Calculated properties

## copper germanium selenide (space group Cc, No. 9)
r2SCAN meta-GGA results
calculated VBM–CBM gap: 0.07 eV
measured: band gap = 0.81 eV (300 K, optical absorption edge)

## cubic perovskite CsVF3
r2SCAN+U results
ρ_calc: 5.09 g cm⁻³